Calculated properties

tetragonal Fe2As (P4/nmm), -0.75% biaxial strain in the (001) plane
functional: PET-OMat-S (machine-learned potential)
V/N: 13.2 Å^3/atom
expt.: unstrained Fe2As (P4/nmm): volume 13.10 Å³/atom (diffraction)

SiZrTa2O8 (P-4m2)
functional: MACE-MPA-0 (machine-learned potential)
remark: without LO-TO splitting
ω_max(Γ): 656 cm^-1

Ge₂ZrHfO₆ (Amm2)
functional: DFT (r2SCAN)
V/N: 14.0 Å^3/atom

MnTa₂W₂Cr (C2/m)
functional: PET-OMat-S (machine-learned potential)
enthalpy of formation: -0.05 eV per atom

TiSnS₄ (Imma)
functional: SevenNet-l3i5 (machine-learned potential)
incompressibility: 39 GPa

InGaSSe (P6̄m2), (0001) plane strained biaxially by +1.5%
functional: HSE06@PBE
calculated band gap: 0.96 eV

Ti₂Ta₃Nb₃C₄ (P3m1), uniaxially strained by -1.5% along [0001], zero transverse strain
functional: DFT (r2SCAN)
D(E) averaged from about 0.4 eV below to about 0.4 eV above EF: 0.502 states/eV per atom
strain-induced change in total energy: 4.343 meV atom⁻¹
applied uniaxial stress (σ > 0 for tension): -6.940 GPa

WTe2, sheet, +3% uniaxial strain along a shortest lattice vector, other dimensions held
functional: Stillinger-Weber (force field)
strain-induced change in total energy: 8.628 meV atom⁻¹
σ2D (uniaxial, tensile positive): 2.446 N/m

BiNbAs₂Cl₂ (P6̄m2)
functional: LAK
D(E) averaged from about 0.2 eV below to about 0.2 eV above EF: 0.513 states/eV per atom

Ir₂NiCuAl₄ (Cmmm)
functional: PET-OMat-S (machine-learned potential)
enthalpy of formation: -0.68 eV per atom

Se3Cl2 (P21/c), -1.2% uniaxial strain along [100]
functional: r2SCAN+D3(BJ)
d_max from Se to its first coordination shell: 2.513 Å
⟨ε⊥⟩: 0.254 %

orthorhombic perovskite SZO (Pnma), under uniaxial strain of +0.75% in the [010] direction
functional: DFT (PBEsol)
length of lattice vector a: 5.806 Å
length of lattice vector b: 8.224 Å
unit cell dimension c: 5.746 Å
volumetric mass density: 5.492 g/cm^3
mean nearest-neighbor separation: 2.176 Å
minimum distance from Zr to its nearest neighbors: 2.090 Å
expt.: SrZrO3 (Pnma): a = 4.088 Å (on the paper's own axes); unstrained SrZrO3 (Pnma): density 5.48 g/cm³